Computed values

monoclinic Pt2Ni2Ga3Al3 [Pm, #6] by PBE → calculated band gap 0.00 eV
orthorhombic GaAl2BN4 [Pmm2, #25] by PBEsol → calculated band gap 2.62 eV
Sn2BiNbO6 [Pmm2], on the lattice of Pb2BiNbO6 by LDA → calculated band gap 1.52 eV
rhombohedral ordered AlAs0.8Sb0.2 [R3m, #160], uniaxial [0001] strain of +1.6%, laterally clamped by PBE → calculated band gap 0.62 eV
tetragonal NaAgCl2 [P4/mmm, #123] by PBE → calculated band gap 1.33 eV
trigonal InGa3Se2S2 [P3m1, #156], under an applied pressure of 4.5 GPa by PBE+D3(BJ) → calculated band gap 0.96 eV
pyrochlore Y2Mn2O7, uniaxial strain ε = -1.5% along [001] by PBEsol → calculated band gap 1.08 eV
hexagonal BaTl2 [P6/mmm, #191] by PBEsol (remark: doubtful: it relaxed to a cell whose proportions differ from the given one's by over 8%) → calculated band gap 0.00 eV
orthorhombic PbBr2 (lead bromide) [Pnma, #62], uniaxial strain ε = +1% along [100] by HSE06@PBE → calculated band gap 3.30 eV
LaBiAl2O6 [I-42m] by HSE06@PBE → calculated band gap 3.92 eV
Ga2AlP3 [I-4m2], -2.4% biaxial strain in the (001) plane by r2SCAN → calculated band gap 1.71 eV
W7Mo [P-4m2], -1.6% uniaxial strain along [001] by r2SCAN → calculated band gap 0.00 eV
K3BiNb2O9 [P4mm], +2.4% biaxial strain in the (001) plane by rSCAN → calculated band gap 0.00 eV
tetragonal Pb2ScNbO6 (lead scandium niobate) [P4/mmm, #123] by r2SCAN+rVV10 → calculated band gap 1.76 eV [lab value: Pb2ScNbO6 (alloy, Pm-3m): band gap = 3.2 eV (optical absorption edge)]
rhombohedral CdZnAsBr [R3m, #160] by r2SCAN0 → calculated band gap 0.74 eV
cubic MgF2 (magnesium fluoride) [Pa-3, #205], under an applied pressure of 5 GPa by HSE06 → calculated band gap 9.67 eV [lab value: MgF2 (P42/mnm) at ambient pressure: band gap = 12.4 eV (reflectance)]
orthorhombic Ba2ZrTiO6 [Pmm2, #25], biaxially strained by +1% in the (010) plane by mBJ → calculated band gap 3.20 eV [lab value: unstrained Ba2ZrTiO6 (alloy, Pm-3m): band gap = 3.3 eV (diffuse reflectance)]
cubic Li2TlPb [Fm-3m, #225] by PBEsol → calculated band gap 0.00 eV
tetragonal Si3C [P-4m2, #115], biaxially strained by +2.4% in the (001) plane by WC → calculated band gap 0.00 eV
GeSi4C5 [P3m1], on the lattice of HfSi4C5 by PBEsol → calculated band gap 1.53 eV
BiSbSe2Te [R3m] by GW (G0W0@PBEsol) → calculated band gap 0.57 eV [lab value: BiSbSe2Te (phase not stated): band gap = 0.3 eV (single crystal, approximate, bulk gap of topological insulator)]
hexagonal NbW3S8 [P-6m2, #187], biaxially strained by -1% in the (0001) plane by PBE+D3(BJ) → calculated band gap 0.00 eV
SnSiO4 [C2], +2% uniaxial strain along [100], other dimensions held by HSE06@PBE → calculated band gap 4.65 eV
trigonal ordered Ge0.25Si0.75 [P3m1, #156] by GW (G0W0@PBE) → calculated band gap 0.85 eV
cassiterite (tin dioxide), +2.4% equibiaxial strain in (110), other strain components zero by HSE06@PBE → calculated band gap 1.77 eV [lab value: SnO2 (P42/mnm): band gap = 3.7 eV (n-type)]
W3MoS7Te, two-dimensional (2D) nanosheet, under an in-plane biaxial strain of -2.4% by PW91 → calculated band gap 1.67 eV
cubic Na3ScI6 [Fm-3m, #225], under an applied pressure of 6 GPa by HSE06 → calculated band gap 3.02 eV
Sb2SeTe2 [R3m] by r2SCAN0 → calculated band gap 0.82 eV [lab value: Sb2SeTe2 (R-3m): band gap = 0.34 eV (296 K, optical transmission)]
β-molybdenum disilicide by r2SCAN → calculated band gap 0.16 eV
TaVO5 [I4mm] by PBE (remark: doubtful: the gap is so narrow that the bands may be crossed or inverted) → calculated band gap 0.10 eV
monoclinic TaAs2 (tantalum diarsenide) [C2/m, #12], +1.6% equibiaxial strain in (010), other strain components zero by PBEsol → calculated band gap 0.00 eV
MgZn2O3 [P3m1] by r2SCANh → calculated band gap 2.57 eV [lab value: MgZn2O3 (alloy, P63mc): band gap = 3.99 eV (film, optical transmission)]